Simulation summary

In experiments on unstrained SrRuO3 (Pnma), the saturation moment per atom is 0.32 μB. Calculations on SrRuO3 (space group I4/mcm) (-1% biaxial strain in the (001) plane) with PBEsol yield a net magnetic moment μ of 0.32 μB/atom.

In experiments on VSi2 (P6422), the bulk modulus is 167.2 GPa (single crystal, Hill average of measured single-crystal elastic constants). Calculations on C40 VSi₂ with LDA yield a bulk modulus B of 193 GPa.

With BLYP, we obtain for ordered GaSb₀.₂₅As₀.₇₅ (space group #215) (remark: doubtful; without LO-TO splitting) a highest phonon wavenumber at q = 0 (without LO–TO splitting) of 214 1/cm.

Calculations on Ga2AlP3 (space group Imm2) with HSE06@PBE yield a computed minimum direct band gap of 2.695 eV.

In the lab, GaSb (P63mc) shows a band gap of 0.84 eV (nanostructure, monochromated valence EELS onset). Calculations on wurtzite GaSb with B3LYP (remark: doubtful: the run may have ended in a false, metastable or unconverged electronic or spin state) yield a computed minimum direct band gap of 0.355 eV.

With PBE, we obtain for MgCl₂ (magnesium chloride) (space group #136) ((001) biaxial strain, ε = -1%) an εs of 8.2.

Calculations on AgMnP (space group P-62m) with PBEsol yield a cell volume per atom of 15.0 Å³/atom.

With HSE06+D3(BJ), we obtain for LaRbO2 (space group R-3m) (at 10 GPa) a computed energy band gap of 2.16 eV.

With bond-order (force field), we obtain for ordered Cd₀.₅Zn₀.₅Te (space group #160) ((0001) biaxial strain, ε = -2.25%) an energy relative to the unstrained structure of 6.536 meV/atom and an average in-plane stress (σxx + σyy)/2 (tensile > 0) of -1.610 GPa.

Calculations on Ga₃N₂P (space group #156) (-3% (0001) biaxial strain, out-of-plane dimension fixed) with PBEsol yield a density of states within about 0.4 eV of the Fermi energy of 0.082 states/eV per atom, an energy relative to the unstrained structure of 27.23 meV/atom and an average in-plane stress (σxx + σyy)/2 (tensile > 0) of -10.42 GPa.

Experiment gives LaNbO4 (C2/c) a volume of 13.85 Å³/atom (diffraction). Calculations on LaNbO₄ (lanthanum niobium oxide) (space group #115) with MACE-MPA-0 (machine-learned potential) yield a cell volume per atom of 12.8 Å³/atom.

Calculations on ZnHfP₂ (zinc hafnium phosphide) (space group #160) (2 GPa) with PET-MAD-S 1.6 (machine-learned potential) (remark: without LO-TO splitting) yield a highest phonon wavenumber at q = 0 (without LO–TO splitting) of 373 1/cm.

With HSE06@PBE, we obtain for Na3TaNb2O9 (space group P-3m1) (at 15 GPa) a computed minimum direct band gap of 4.055 eV.

With PBEsol, we obtain for Ca₂Y₂CBi₂ (space group #187) a cell volume per atom of 29.3 Å³/atom.

With PBE, we obtain for Pb₃Ge₅ (lead germanide) (space group #6) a density of states within about 0.2 eV of the Fermi energy of 0.312 states/eV per atom.

With GW (G₀W₀@LDA), we obtain for CsRbClI (space group P4mm) (-1.2% biaxial strain in the (001) plane) a computed energy band gap of 6.35 eV.